Computed values

vdW-DF-cx gives 1T-HfS2 [P-3m1] a formation energy of -1.63 eV per atom. r2SCAN predicts that 2H-LiNbS2 [P6_3/mmc] has a bulk modulus K of 87 GPa. r2SCAN gives Sr3Zr2Ti(BO3)6 [P-1] a modulus of elasticity in shear of 50 GPa and a Young modulus of 130 GPa. HSE06 gives Ba4ZrTi2SnO12 [P6_3mc] a formation energy of -3.04 eV per atom. phonons alone in r2SCAN, at 300 K predicts that Zr6SiB11 [P-62m] (spin-orbit: if heavy) has an intrinsic (phonon-limited) resistivity ρ at 300 K of 7.41 μΩ cm and a r2SCAN electron mean free path at 300 K, including any spin-orbit correction of 21.2 nm. HSE06 gives PaNbO5 [Pbcm] a theoretical minimum direct band gap of 4.17 eV. r2SCAN gives the (111) face of Li3Hg [Pm-3m] a surface energy of 0.60 J m-2. r2SCAN predicts that the (10-10) face of ordered Ta0.5Nb0.5N [P-6m2] has a surface energy of 2.98 J m-2. r2SCAN gives BaMgSi [P4/nmm] a V/N of 28.3 A^3/atom. Measurements on it find a volume of 27.88 Å³/atom (diffraction). r2SCAN predicts that the (110) face of Zn9Ga4Te11 [Pm] has a surface energy of 0.37 J m-2. r2SCAN predicts that LiIr2As [Fm-3m] has an electron-phonon resistivity at 300 K of 21.7 μΩ cm. r2SCAN gives the (001) face of Mo2CrSi2B6P12 [C2] (NSP calculation) a surface energy of 0.28 J m-2. PBEsol predicts that ScZr3Ru4 [Im-3m] has an electron-phonon resistivity at 300 K of 4.2 μΩ cm. r2SCAN gives SiC [Pnnm] a mass density of 3.18 g/cm3, an energy above the convex hull of competing phases of 41 meV atom⁻¹ and an energy of cohesion of 6.40 eV per atom. Measurements on SiC (4-layer polytype, P63mc) find a density of 3.18 g/cm³ (ceramic, sintered, mixed 4H/6H, powder with 0.38 wt% O). Measurements on SiC (phase not stated) find a cohesive energy of 1185 kJ/mol, or 6.141 eV per atom. r2SCAN+rVV10 gives In3GeTe4 [R-3m] a mass density of 6.68 g/cm3, an energy above the convex hull of competing phases of 84 meV atom⁻¹, an energy of cohesion of 3.04 eV per atom and a DOS at the Fermi level of 0.51 per eV per atom. r2SCAN predicts that Ba2MoO5 [P2_12_12_1] has a modulus of elasticity in shear of 40 GPa and a Young modulus of 100 GPa.